DFT results

r2SCAN gives NaAgCdF₄ (Imma) a V/N of 15.7 Å3/atom.
In experiments on TbSF (P4/nmm), the volume is 16.55 Å³/atom (diffraction). r2SCAN predicts that TbSF (P4/nmm) has a V/N of 16.3 Å3/atom.